DFT results

r²SCAN+rVV10 gives GeSb2Te4 (R3m) (+3% uniaxial strain along [11-20]) an E(ε) − E(0) of 5.072 meV per atom and a uniaxial normal stress (compression negative) of 1.692 GPa. HSE06 hybrid DFT gives Cd4PbS3Te2 (R3m) a calculated bandgap of 1.08 eV. HISS predicts that Be2SnSiAs4 (I-4) (-1.6% biaxial strain in the (110) plane) has a calculated bandgap of 1.55 eV. AM05 gives AgCuF6 (R-3) (+1.2% biaxial strain in the (11-20) plane) (remark: doubtful: a missing or small moment may come from starting with too little spin, or none) a largest single-site spin moment (m_max) of 0.000 Bohr magnetons. HSE06 hybrid DFT gives ScSbNi2O6 (R3) (-1% biaxial strain in the (11-20) plane) (remark: not the ground state) a volume of 10.7 Å³/atom. PET-MAD-S 1.6 (machine-learned potential) predicts that TiGa (Amm2) has a volume of 15.5 Å³/atom. r2SCAN meta-GGA predicts that ordered AlP0.5Sb0.5 (P-4m2) (-1% biaxial strain in the (110) plane) has a volume of 24.4 Å³/atom. GGA-PBEsol predicts that W3TiC4 (Pmm2) has a mean density of states in a window of roughly ±0.2 eV centred on E_F of 0.583 states/eV per atom. HSE06 hybrid DFT gives Nb4Mo3Pt (Pmmm) a calculated bandgap of 0.00 eV. PET-OMAD-S (machine-learned potential) gives Nb3W2Mo2 (R-3m) (remark: without LO-TO splitting) an ω_max(Γ) of 237 cm-1. HSE06 hybrid DFT gives CsCl-type CoSi (Pm-3m) (+1% uniaxial strain along [001]) a mean density of states in a window of roughly ±0.2 eV centred on E_F of 0.100 states/eV per atom, a spin polarization near E_F of 47.37 %, a largest single-site spin moment (m_max) of 1.079 Bohr magnetons, an E(ε) − E(0) of 0.440 meV per atom and a uniaxial normal stress (compression negative) of 1.671 GPa. rVV10+SOC predicts that AuCu I has a volume of 15.3 Å³/atom. In the lab, AuCu (P4/mmm) shows a volume of 14.39 Å³/atom (diffraction). GGA-PBEsol gives ordered W0.75Mo0.25N (P-6m2) a formation energy per atom of -0.35 eV/atom. r2SCAN meta-GGA gives Ti5Sn (Cmmm) (remark: without LO-TO splitting) an ω_max(Γ) of 284 cm-1. GGA-PBEsol gives MgB2S4 (I4/m) a calculated bandgap of 1.98 eV. MS-B86bl predicts that Hg2BrI (P42cm) (remark: doubtful: it includes the strain energy of another functional's geometry) has a formation energy per atom of 0.12 eV/atom. PET-OMAD-S (machine-learned potential) predicts that In2Ga2BAs5 (I-4m2) (+3% uniaxial strain along [110]) (remark: without LO-TO splitting) has an ω_max(Γ) of 517 cm-1. GGA-PBEsol predicts that Nb2Pt (I4/mcm) (+1.6% biaxial strain in the (001) plane) has a lowest zone-center optical phonon frequency (negative if imaginary) of 84.34 cm-1. DFT-LDA predicts that NaAlPH (P63mc) has a volume of 16.6 Å³/atom. PET-OMAD-S (machine-learned potential) gives Sc2SeI4 (I4/mmm) a formation energy per atom of -0.38 eV/atom. HSE06 hybrid DFT predicts that Ti6PtSn2 (P-62m) has a formation energy per atom of -0.48 eV/atom. DFT-LDA gives MgPdGa (P-6m2) a formation energy per atom of -0.59 eV/atom. GGA-PBEsol gives CuGeTe (Pmn2_1) (on the lattice of PdGeTe) a λ of 0.665 and a mean free path l_e of conduction electrons at room temperature of 4.750 nm. PET-OMat-S+D3(BJ) (machine-learned potential) gives NbOCl2Br (C2/m) (at 2 GPa) a volume of 22.1 Å³/atom.